DFT results

La2MnCoSn2 (space group P-4m2) by PBE -> net magnetic moment 0.8 μB per atom
PtNi2 (space group P2_1/m) by PBEsol -> net magnetic moment 0.5 μB per atom
Fe3Sn (space group P6_3/mmc), (0001) surface, 8.5 Å slab by LDA (VWN) -> net magnetic moment 1.6 μB per atom
NiFe (space group C2/m), (100) surface, 8.1 Å slab by PBEsol -> net magnetic moment 1.7 μB per atom
FeBr3 (iron tribromide) (space group R-3), 2D slab, 1L nanosheet by PBE -> net magnetic moment 1.2 μB per atom
PrSbTe (space group P4/nmm), (100) surface, 4.4 Å film by PBE -> net magnetic moment 0.7 μB per atom
MnFe3 (space group Cmmm), (010) surface, 5.9 Å film by PBEsol (remark: doubtful) -> net magnetic moment 2.0 μB per atom
Mn2SbPSe6 (space group R3), 2D slab, 1L nanosheet by r²SCAN+rVV10 -> net magnetic moment 0.8 μB per atom
wolframite-type manganese(II) molybdate by LDA+U (remark: not the ground state) -> net magnetic moment 0.8 μB per atom
Cs2NaFeF6 (space group Fm-3m), (110) surface, 9.2 Å slab by PBEsol -> net magnetic moment 0.5 μB per atom
CaCo2P2 (space group I4/mmm), (100) surface, 5.8 Å slab by PBE -> net magnetic moment 0.0 μB per atom
kappa-Fe3AlC (space group Pm-3m) by PBEsol (remark: doubtful) -> net magnetic moment 0.3 μB per atom
MnZnS2 (space group P4/mmm) by PBEsol -> net magnetic moment 1.1 μB per atom
PdNi (space group R-3m), (11-20) surface, 4.0 Å slab by PBE -> net magnetic moment 0.6 μB per atom
CrPCl (space group P3m1) by LDA -> net magnetic moment 0.7 μB per atom
Mn2As (dimanganese arsenide), thin (100)-oriented layer, thickness ~7 Å, Cu replacing the outermost Mn atoms by PW91 -> net magnetic moment 1.3 μB per atom
FeCoNi2 (space group Pmmm), (110) surface, 6.0 Å slab by PBEsol -> net magnetic moment 1.5 μB per atom
CaBeTiPb2 (space group P4/nmm), (100) surface, 9.0 Å slab by r²SCAN -> net magnetic moment 0.0 μB per atom
MnZn (space group Pm-3m), (110) surface, 8.3 Å slab by PBE -> net magnetic moment 1.6 μB per atom
TiIn3O6 (space group R3) by PBE+rVV10L -> net magnetic moment 0.0 μB per atom
CsCrS2 (space group R-3m) by HSE06 -> net magnetic moment 0.8 μB per atom
1T-chromium ditelluride by PBE -> net magnetic moment 0.8 μB per atom [experiment: saturation moment per atom = 0.7 μB (magnetisation)]
MnCdV2O7 (space group C2) by r²SCAN+rVV10 -> net magnetic moment 0.5 μB per atom
LaMnSi2 (space group Cmcm) by PBE -> net magnetic moment 0.5 μB per atom [experiment: net moment = 0.45 μB/atom (extrapolated to infinite field, at 4.2 K, by magnetic measurements, on a polycrystal)]
CdCl2-type cobaltous chloride by r²SCAN -> net magnetic moment 1.0 μB per atom
CrSiS3, 2D slab by HSE06 (remark: not the ground state) -> net magnetic moment 0.6 μB per atom
TiVO4 (space group Pmn2_1), (100) surface, 8.7 Å slab by PBE -> net magnetic moment 0.2 μB per atom
CrTiHfN3 (space group Imm2), (010) surface, 4.3 Å film by HSE03 -> net magnetic moment 0.6 μB per atom
CrGe2SeS2 (space group Immm) by LDA -> net magnetic moment 0.7 μB per atom
ScMnNi2P2 (space group Pmc2_1), (010) surface, 13.7 Å slab by PBEsol -> net magnetic moment 0.5 μB per atom
Fe4Co (space group R-3m), (0001) surface, 12.3 Å film by PBEsol -> net magnetic moment 2.4 μB per atom
NiPt (space group R-3m), (10-10) surface, 6.3 Å slab by PBE -> net magnetic moment 0.6 μB per atom